Calculated properties

As measured, AlCo2Ta (Fm-3m) has an ordered moment of 0.75 μB (for Co). hybrid DFT (HSE06) gives Heusler AlCo₂Ta a density of states within about 0.4 eV of the Fermi level of 0.160 states/eV per atom and a largest spin moment on one atom of 1.348 μB. TASK predicts that a 2D sheet of orthorhombic Pd₂Se₃ in Cmcm (2L) has a computed band gap of 0.64 eV. vdW-DF-cx gives the (11-20) surface of ScAgGe in P-6m2 (6.5 Å film) (remark: doubtful: it includes the strain energy of another functional's geometry) a surface energy of 1.51 J/m2. MGGAC gives triclinic ZrS₂Br₂ in P1̄ a hole mass (harmonic mean over directions) of 1.813 m_e. hybrid DFT (HSE06) gives a neutral Rb vacancy (site 1 of 3) in FrRb3Te2 in P-4m2 (24-atom cell, from the pure elements) (remark: doubtful: it includes the strain energy of another functional's geometry) a defect formation energy of 2.69 eV. mBEEF gives monoclinic Ti₂Se₃ in P2₁/m (remark: doubtful: the average over energy may be far from the value at the Fermi level itself, and can even change the other way) a density of states within about 0.4 eV of the Fermi level of 0.610 states/eV per atom. hybrid DFT (HSE06) predicts that a neutral S-on-Se antisite in Ag2TeS2Se in Cc (48-atom cell, from the pure elements) (remark: doubtful: it includes the strain energy of another functional's geometry) has a defect formation energy of 0.09 eV. DFT (r2SCAN) gives tetragonal Al₅Rh₄Ti in P4/mmm a computed band gap of 0.00 eV. DFT-PBEsol gives a neutral Pt interstitial in Pt5GaP in P4/mmm (28-atom cell, from the pure elements) a defect formation energy of 3.06 eV. DFT (r2SCAN) predicts that a Be_Cd center in chalcopyrite cadmium germanium arsenide (substituted fraction x = 1/8) has a substitution energy of 0.27 eV. HISS predicts that triclinic Cr₃KO₈ in P1̄ has a computed widest gap near the Fermi level of 3.753 eV, a computed gap between filled and empty levels of 3.753 eV and a largest spin moment on one atom of 2.559 μB. hybrid DFT (HSE06) gives the (110) surface of B2 iron monosilicide (slab thickness = 9.7 Å) a work function of 4.87 eV. DFT-PBEsol predicts that the (101̄0) surface of hexagonal PdNbSi in P6̄2m (slab thickness = 9.2 Å) has a work function of 4.51 eV. DFT-PBEsol predicts that the (112̄0) surface of rhombohedral CoY₂MgO₆ in R3̄ (slab thickness = 5.4 Å) has a computed band gap of 0.00 eV. hybrid DFT (HSE06) gives tetragonal TaTiVO₆ in P4₂nm a computed gap between filled and empty levels of 2.504 eV and a largest spin moment on one atom of 1.637 μB. PET-OMat-S (machine-learned potential) gives a Nb_Ti center in orthorhombic CuNi₂Ti in Pmmn (substituted fraction x = 1/8) a substitution energy of 0.68 eV. DFT-PBEsol predicts that a Co_Pd⁰ center (next to 10 Co and 2 Pd) in tetragonal Pd₃Co₅ in I4/mmm (32-atom host supercell) has a density of states within about 0.4 eV of the Fermi level of 1.129 states/eV per atom, a spin polarisation near the Fermi level of -71.00 %, a net spin moment of the cell of 41.2 μB and a largest spin moment on one atom of 1.859 μB. HISS gives the (10-11) surface of Hf10Ga6C in P-31m (8.7 Å film) a density of states within about 0.2 eV of the Fermi level of 0.587 states/eV per atom. DFT (LDA) predicts that a V_In⁰ center in spinel magnesium indium selenide (28-atom supercell, referenced to the pure elements) (remark: doubtful: it includes the strain energy of another functional's geometry) has a defect formation energy of 4.72 eV. r2SCAN+SOC gives Ag substituting for Au (14-fold site) in Mg4Au3As in R-3m (1 in 12) a density of states within about 0.4 eV of the Fermi level of 0.264 states/eV per atom. SevenNet-l3i5 (machine-learned potential) predicts that the (100) surface of monoclinic ordered Hf₀.₅Ti₀.₅Ni in P2₁/m (slab thickness = 14.2 Å) has a surface energy of 1.47 J/m2. DFT (r2SCAN) predicts that the (112̄0) surface of trigonal TaZr₂C₂N in P3m1 (slab thickness = 8.1 Å) has a work function of 3.03 eV. HSEsol gives the (001) surface of LaO in I-43m (11.1 Å film) a work function of 2.39 eV. DFT-PBEsol gives the (001) surface of tetragonal MnScGe in P4/nmm (slab thickness = 6.7 Å) a surface energy of 1.02 J/m2.